orthorhombic K2ZnH2O (Cmcm)
functional: GW (G₀W₀@HSE06)
computed band gap E_g: 5.39 eV

monoclinic Ga3WN5 (P21)
functional: DFT (r2SCAN)
computed band gap E_g: 1.94 eV

orthorhombic B2CO5 (Cmc21)
functional: hybrid DFT (HSE06)
computed band gap E_g: 9.47 eV

orthorhombic Ba3Sr2La10Al6Mo4O35 (Immm)
functional: hybrid DFT (HSE06)
computed band gap E_g: 1.12 eV

tetragonal MgSnSb2 (P-42c)
functional: hybrid DFT (HSE06)
computed band gap E_g: 0.33 eV

monoclinic PtWCl6 (C2/m)
functional: r²SCAN+rVV10
computed band gap E_g: 0.55 eV

rhombohedral Ag2GaIO6 (R-3)
functional: hybrid DFT (HSE06)
computed band gap E_g: 0.86 eV

trigonal Mg3Hf5B8 (P-3m1)
functional: DFT (r2SCAN)
computed band gap E_g: 0.00 eV

monoclinic Mo3Te5 (Cm)
functional: r²SCAN+rVV10
computed band gap E_g: 0.00 eV

K4LiBi11Fe12O38 (F-43m)
functional: r²SCAN+rVV10
computed band gap E_g: 1.34 eV

monoclinic Ta2NiO4Se2 (C2/c)
functional: DFT (r2SCAN)
computed band gap E_g: 0.44 eV

orthorhombic Sr2Bi2O7 (Imma)
functional: G0W0 with spin-orbit coupling
computed band gap E_g: 2.01 eV

rhombohedral Th2GeTe (R-3m)
functional: r²SCAN+rVV10
computed band gap E_g: 0.00 eV

K4CuSb3 (P21)
functional: hybrid DFT (HSE06)
computed band gap E_g: 1.25 eV

TeO3 (R-3c)
functional: DD-r²SCANH with spin-orbit coupling
computed band gap E_g: 3.74 eV
experimental value: band gap = 3.25 eV (VF3-type rhombohedral (phase I, beta-TeO3), powder)

Ti2AuGa (P42/mmc)
functional: DFT (r2SCAN)
computed band gap E_g: 0.00 eV

trigonal caesium oxide (Cs2O) (P-3m1)
functional: r²SCAN+rVV10
computed band gap E_g: 1.44 eV
experimental value: Cs2O (R-3m): band gap = 2.0 eV

B8 aluminum phosphide
functional: hybrid DFT (HSE06)
computed band gap E_g: 0.00 eV
experimental value: AlP (zincblende, F-43m): band gap = 2.52 eV (300 K, indirect)

ZrVZn (P4mm)
functional: DFT (r2SCAN)
computed band gap E_g: 0.00 eV

Pr2Co2Al (Immm)
functional: DFT (r2SCAN)
remark: 4f levels left out
computed band gap E_g: 0.00 eV

α-MnTe (P63/mmc)
functional: hybrid DFT (HSE06)
computed band gap E_g: 1.34 eV
experimental value: optical gap = 1.3 eV (NiAs type, bulk, p-d transition)

triclinic GaSnTaO6 (P-1)
functional: r²SCAN+rVV10
computed band gap E_g: 2.92 eV

orthorhombic Ru4As3 (Pnma)
functional: DFT (r2SCAN)
computed band gap E_g: 0.00 eV

tetragonal Mg3Te2S (P42/mmc)
functional: hybrid DFT (HSE06)
computed band gap E_g: 2.66 eV

triclinic Zn2MoO5 (P-1)
functional: DFT (r2SCAN)
computed band gap E_g: 2.79 eV

rhombohedral Ta3C (R-3m)
functional: DFT (r2SCAN)
computed band gap E_g: 0.00 eV

CsBPO4F (P213)
functional: HSEsol
computed band gap E_g: 8.13 eV

monoclinic NaC4O3N2H4Br (C2/c)
functional: DFT (r2SCAN)
computed band gap E_g: 3.54 eV

orthorhombic SnIr2O7 (C2221)
functional: r²SCAN+rVV10
computed band gap E_g: 0.00 eV

rhombohedral Cu2FeGaRh2O7 (R3m)
functional: r²SCAN+U
computed band gap E_g: 0.80 eV

orthorhombic SrInAlO4 (Pnma)
functional: DFT (r2SCAN)
computed band gap E_g: 3.37 eV

monoclinic CuAu2TiSe4 (P2/m)
functional: r²SCAN+rVV10
computed band gap E_g: 0.00 eV